Computed values

monoclinic Sn7Se2Te5 [No. 12] ([100], [010] shear strain component = +3%) was studied in DFT (PBEsol), where its energy relative to the unstrained cell equals 4.666 meV/atom and its shear stress equals 1.682 GPa.

trigonal Sn7Ge4Si [No. 156] was studied in MACE-MPA-0 (machine-learned potential), where its bulk modulus equals 47 GPa.

gamma-gallium monoselenide (-2% axial strain in the [1-100] direction) was studied in HSE06+D3, where its lattice constant c equals 24.66 Å, its density equals 4.979 g/cm³, its mean distance to the nearest neighbour equals 2.441 Å, its shortest distance from Ga to its first shell of neighbours equals 2.440 Å, its longest distance from Ga to its first shell of neighbours equals 2.455 Å and its mean transverse strain equals 0.427 %. In the lab, unstrained GaSe (3-layer polytype, R3m) shows a = 3.755, c = 23.92 Å. In the lab, unstrained GaSe (hexagonal) shows a density of 5.03 g/cm³ (300 K).

hexagonal TaCu2 [No. 194] was studied in DFT (r2SCAN), where its formation energy equals 0.24 eV/atom.

Within DFT (r2SCAN), tetragonal BaAu2GaGe [No. 119] (biaxially strained by -2.25% in the (110) plane, cell otherwise fixed) is found to have a density of states within about 0.2 eV of the Fermi level of 0.421 states/eV per atom, an energy relative to the unstrained cell of 11.49 meV/atom and a mean in-plane stress, positive in tension of -3.737 GPa.

CdMg2S2Se [R3m] was studied in hybrid DFT (HSE06), where its lowest optical phonon at the zone centre (negative if imaginary) equals 48.26 cm⁻¹.

Within PBE0, orthorhombic Mg3HfZr2Ir3Al3 [No. 44] is found to have a theoretical band gap of 2.14 eV.

tetragonal Sr4PbTe5 [No. 139] was studied in r2SCAN+SOC, where its volume equals 37.2 Å³/atom.

tetragonal Ti4ZrN4 [No. 87] (-1.5% (001) biaxial strain) was studied in MACE-MPA-0 (machine-learned potential), where its energy relative to the unstrained cell equals 8.056 meV/atom and its mean in-plane stress, positive in tension equals -7.945 GPa.

Ca2MgN2 [C2/m] was studied in DFT (r2SCAN) (remark: without LO-TO splitting), where its highest zone-center phonon equals 572 cm-1.

trigonal ordered Mg0.5Cd0.5S0.75Se0.25 [No. 156] was studied in hybrid DFT (HSE06), where its lowest optical phonon at the zone centre (negative if imaginary) equals 34.63 cm⁻¹.

Within SevenNet-l3i5 (machine-learned potential), Ba2ScSnO6 [Fm-3m] is found to have a bulk modulus of 131 GPa.

tetragonal BaFe2C2 [No. 139] (-1.5% (001) biaxial strain) was studied in revTPSS, where its theoretical band gap equals 0.00 eV.

tetragonal BaPtN [No. 131] was studied in DFT (PBEsol), where its density of states within about 0.2 eV of the Fermi level equals 0.282 states/eV per atom, its shear modulus (Hill average) equals 45.32 GPa, its Young's modulus (Hill average) equals 118.7 GPa, its elastic constant C11 equals 270.9 GPa, its elastic constant C12 equals 57.71 GPa and its elastic constant C13 equals 53.82 GPa.

orthorhombic WMoRhCu [No. 47] was studied in DFT (r2SCAN) (remark: without LO-TO splitting), where its highest zone-center phonon equals 234 cm-1.

monoclinic SbAsV2O8 [No. 3] was studied in hybrid DFT (HSE06), where its volume equals 17.3 Å³/atom.

Within DFT (r2SCAN), cubic germanium antimonide [No. 225] is found to have a volume of 24.0 Å³/atom.

Within DFT (PBEsol), trigonal Al5InAs6 [No. 162] (-2% axial strain in the [1-100] direction) is found to have a density of states within about 0.4 eV of the Fermi level of 0.305 states/eV per atom, an energy relative to the unstrained cell of 1.482 meV/atom and a uniaxial stress, positive in tension of -1.382 GPa.

tetragonal ScZrN2 [No. 123] (-1.5% axial strain in the [110] direction) was studied in HISS, where its density of states within about 0.2 eV of the Fermi level equals 0.173 states/eV per atom, its mean Fermi velocity equals 11.02 10⁵ m/s, its energy relative to the unstrained cell equals 4.071 meV/atom and its uniaxial stress, positive in tension equals -8.008 GPa.

Within PET-OMat-S (machine-learned potential), MgScCu [I4mm] is found to have a formation energy of -0.12 eV/atom.

orthorhombic Ta2Mo [No. 63] was studied in HSEsol+SOC, where its density of states within about 0.2 eV of the Fermi level equals 0.629 states/eV per atom.

trigonal MoVSe2Te2 [No. 156] was studied in r2SCAN+rVV10 (remark: without LO-TO splitting), where its highest zone-center phonon equals 332 cm-1.

triclinic ordered Mg0.2Zn0.6Cd0.2Te [No. 1] was studied in DFT (PBEsol), where its electron effective mass equals 0.10 m_e.

HfSnO4 [C2/m] was studied in DFT (r2SCAN) (remark: doubtful: it includes the strain energy of another functional's geometry), where its formation energy equals -2.52 eV/atom.